PBE0@PBE predicts that a (010)-oriented surface of orthorhombic Ta2O5 (Pmmn, #59) (thickness t = 13.1 Å) has a computed min. direct gap of 4.484 eV. As measured, bulk Ta2O5 (Amm2) has a band gap of 4.0 eV (powder, diffuse reflectance). GGA-PBE gives the (10-10) surface of MnNiTe2 (P-3m1) (14.1 Å film) a computed bandgap of 0.00 eV. GGA-PBEsol gives a (11-20)-oriented surface of rhombohedral WSiC2 (R3m, #160) (thickness t = 4.6 Å) a mean nearest-neighbour distance of 1.867 Å, a separation of the film's two opposite outermost atomic planes of 3.261 Å and a minimum atomic pair distance r_min of 1.801 Å. GGA-PBEsol gives the point defect Rh_{Cu} in trigonal TiCuAl3 (P3m1, #156) (on 1 of 6 sublattice sites) a density of electronic states g(E) within roughly 0.4 eV on either side of the Fermi level of 0.583 states/eV per atom. r²SCAN predicts that the point defect Te_{Sb} (site 3 of 6) in monoclinic InGaSb2 (Cm, #8) (with 8.33% tellurium) has an a-axis length of 23.46 Å, a cell parameter along the b axis of 4.528 Å, a unit cell dimension c of 7.816 Å, an average bond length at the dopant site (4 nearest neighbors) of 2.852 Å and a ΔV_atom/V_atom of 1.669 %. MACE-MPA-0 (machine-learned potential) gives the point defect P_{W}^{0} in hexagonal WP (P-6m2, #187) (supercell size: 36 atoms, chemical potential limit: W-rich) a formation energy of 2.73 eV. r²SCAN predicts that the (110) surface of zinc-blende CdTe (F-43m) (9.2 Å film) (remark: doubtful: it includes the strain energy of another functional's geometry) has a γ_surf of 0.26 J/m^2. HSEsol predicts that a (110) thin film of ScAlN2 (≈8-Å-thick layer, film plane {100} in the underlying cubic frame) has an electron affinity χ of 1.71 eV. GGA-PBE gives a (010)-oriented surface of orthorhombic Hf2TiCN2 (Imm2, #44) (thickness t = 11.3 Å) a work function of 2.72 eV. GGA-PBE gives a (100)-oriented surface of orthorhombic ZrGe2SiO8 (Cmmm, #65) (thickness t = 9.3 Å) (remark: doubtful: it includes the strain energy of another functional's geometry) a γ_surf of 0.76 J/m^2. GGA-PBEsol gives orthorhombic Sc3Ta3AlGaN2 (Amm2, #38) an atomic volume of 15.2 Å³ per atom. GGA-PBEsol predicts that the point defect V_{Al}^{0} in trigonal Y3Al2InN6 (P31m, #157) (periodic cell with 36 atoms) has a mean outward NN displacement Δr around the defect of 0.381 Å and a maximum host-atom displacement of 0.538 Å. GGA-PBE predicts that the point defect Si_{Ge}^{0} in monoclinic Ti2SiGe (P2/m, #10) (24 atoms per supercell, pure elements as reference) has a formation energy of -0.12 eV. GGA-PBE gives Sn substituting for Al in In2GaAlO6 (P-6m2) (1 in 4) a substitutional energy of 4.59 eV. r2SCAN+rVV10 predicts that petříčekite (CuSe2) has a density of electronic states g(E) within roughly 0.2 eV on either side of the Fermi level of 0.486 states/eV per atom. GGA-PBEsol gives the (11-20) surface of NaBiS2 (R-3m) (8.1 Å film) a computed bandgap of 1.84 eV. Experiment gives NaBiS2 (alloy, Fm-3m) a band gap of 1.4 eV (nanostructure, optical absorption). GGA-PBEsol predicts that the (100) surface of TlGaSe2 (I4/mcm) (15.6 Å film) (remark: doubtful: it includes the strain energy of another functional's geometry) has a γ_surf of 0.25 J/m^2. rVV10 gives trigonal WTi3Se5S3 (P3m1, #156) a computed bandgap of 0.00 eV. GGA-PBEsol predicts that the point defect V_{N}^{0} (site 7 of 8) in monoclinic SnGe5N8 (Pm, #6) (28 atoms per supercell, pure elements as reference) has a formation energy of 2.36 eV. r²SCAN predicts that a (110)-oriented surface of tetragonal Ti2Ag (I4/mmm, #139) (thickness t = 12.1 Å) has a γ_surf of 2.06 J/m^2. vdW-DF-C09 gives a (001)-oriented surface of orthorhombic NiSi (Pnma, #62) (thickness t = 11.2 Å) a density of electronic states g(E) within roughly 0.2 eV on either side of the Fermi level of 0.385 states/eV per atom. HSE06@PBE predicts that an isolated sheet of GeBiSbSe4 (remark: doubtful) has an electron affinity χ of 4.77 eV. DFT-LDA gives the (11-20) surface of w-BN (P63mc) (7.7 Å film) a computed min. direct gap of 4.116 eV. Experiment gives BN (hexagonal (h-BN), P63/mmc) a smallest direct gap of 6.45 eV (film, doped, 300 K, photocurrent excitation spectroscopy). PBE+D3(BJ) predicts that a neutral Sb vacancy (site 3 of 3) in InSb3Te6 (Cm) (30-atom cell) (remark: doubtful) has a density of electronic states g(E) within roughly 0.4 eV on either side of the Fermi level of 0.438 states/eV per atom. SevenNet-l3i5 (machine-learned potential) gives rhombohedral Rb2O6IBr (R3m, #160) a Debye temperature derived from elastic moduli of 188.3 K. DFT-LDA gives a neutral Mo-on-W antisite (site 1 of 2) in WMoSe2Te2 (P3m1) (36-atom cell, from the pure elements) (remark: doubtful: it includes the strain energy of another functional's geometry) a formation energy of -0.51 eV. GGA-PBE predicts that the point defect C_{i}^{0} in cubic diamond (C) (32 atoms per supercell, pure elements as reference) has a formation energy of 11.34 eV. GGA-PBEsol gives hexagonal MgPb2 (P-6m2, #187) an a-axis length of 3.472 Å and a unit cell dimension c of 15.71 Å. PBE+rVV10L predicts that a (001)-oriented surface of bcc Fe (Im-3m, #229) (thickness t = 9.9 Å) has a density of electronic states g(E) within roughly 0.2 eV on either side of the Fermi level of 1.158 states/eV per atom, a spin polarisation of the electronic states near the Fermi level of -15.68 % and a largest on-site spin moment of 2.954 Bohr magnetons. optB88-vdW gives monoclinic Pd3Ni5 (Pm, #6) a density of electronic states g(E) within roughly 0.4 eV on either side of the Fermi level of 1.609 states/eV per atom, a spin polarisation of the electronic states near the Fermi level of -64.65 % and a largest on-site spin moment of 0.737 Bohr magnetons. r2SCAN+rVV10 gives SnPtS4 (P2/m) a hole effective mass m_h* harmonically averaged over directions of 0.505 m₀. DFT-LDA predicts that a (100)-oriented surface of tetragonal TiBrCl (P4/nmm, #129) (thickness t = 6.6 Å) has an ionization energy of 3.78 eV.